Calculations on ordered Ba₀.₅Sr₂.₅SiO₅ (Fmm2) (-3.6% biaxial strain in the (001) plane) with DFT (r2SCAN) yield a longest Si bond length in the first coordination shell of 1.635 Å and a strain perpendicular to the (001) plane of 3.740 %.

Calculations on W₂NbB₂ (P4/mbm) with DFT (PBEsol) yield an electrical resistivity at 300 K of 28.7 μΩ cm.

With DFT (PBEsol), we obtain for SbBP₂ (P3m1) a lowest zone-center optical phonon frequency (negative if imaginary) of -35.98 cm⁻¹.

Calculations on Mg2Nb2Ti (I4/mmm) with hybrid DFT (HSE06) (remark: without LO-TO splitting) yield a top zone-centre optical mode of 253 cm⁻¹.

With DFT (r2SCAN), we obtain for ordered PbSe₀.₆Te₀.₄ (R3m) an E_f of -0.42 eV/atom.

Calculations on Th2N2ClF (R3m) with SCAN+rVV10 (remark: doubtful: it includes the strain energy of another functional's geometry) yield a mixing energy relative to ThNF and ThNCl in the R3̄m structure of 19.07 meV/atom.

Calculations on K₂RbBiF₆ (R3) (+1% biaxial strain in the (11-20) plane) with hybrid DFT (HSE06) yield a theoretical smallest direct gap of 6.264 eV.

With DFT (PBEsol), we obtain for Sr2ScO3Cl (P4/nmm) (-1.5% uniaxial strain along [110]) a theoretical smallest direct gap of 4.113 eV.

With DFT (PBEsol), we obtain for LaCu2Si2 (Fmmm) a transverse acoustic velocity vT in polycrystalline form of 3.413 km s⁻¹ and a ΘD (elastic) of 441.6 K. Experiment gives LaCu2Si2 (I4/mmm) a Debye temperature of 410 K (polycrystal, calorimetric, low-temperature specific heat by thermal relaxation).

Calculations on ZrAu₂Al (P6₃/mmc) with r2SCAN+SOC yield an E_f of -0.64 eV/atom.

With DFT (PBEsol), we obtain for bismuth trisulfide (Bi₂S₃) (R3̄c) a mean atomic volume of 27.2 Å³/atom. In the lab, Bi2S3 (Pnma) shows a volume of 25.11 Å³/atom (diffraction).

Calculations on D022 MoNi₃ with WC yield a DOS within ~0.2 eV of EF of 0.742 states/eV per atom and a mean magnitude of the group velocity on the Fermi surface of 3.123 10⁵ m/s.